Within PBE+D3, a two-dimensional crystal of trigonal InGaSe2 (space group No. 156) (thickness 1 layer) (remark: doubtful) is found to have an ionization energy of 5.85 eV.
Within DFT-PBE, a two-dimensional crystal of Mg2Sb2SeS5 (remark: doubtful) is found to have an ionization energy of 6.20 eV.
Within DFT (r2SCAN), a (11-20)-oriented surface of rhombohedral SnSi3C4 (space group No. 160) (8.1 Å slab) is found to have an ionization energy of 5.09 eV.
Within AM05, a (010)-oriented surface of monoclinic InGaS3 (space group No. 9) (13.3 Å slab) is found to have an ionization energy of 5.79 eV.
A two-dimensional crystal of rhombohedral Bi2SSeTe (space group No. 160) (thickness 1 layer) was studied in PBE+D3(BJ) (remark: doubtful), where its ionization energy equals 5.90 eV.
The (100) surface of Ge2Si (space group C2/m) (17.8 Å film, hydrogen-capped) was studied in HSE06@PBE, where its ionization energy equals 4.62 eV.
Within DFT (r2SCAN), a two-dimensional crystal of Cd2Br3Cl is found to have an ionization energy of 7.66 eV.
Within HSE06@PBE, a (110)-oriented surface of zinc-blende CdTe (space group No. 216) (9.4 Å slab) is found to have an ionization energy of 5.74 eV. Experiment gives it an ionisation energy of 5.78 eV ((110) face).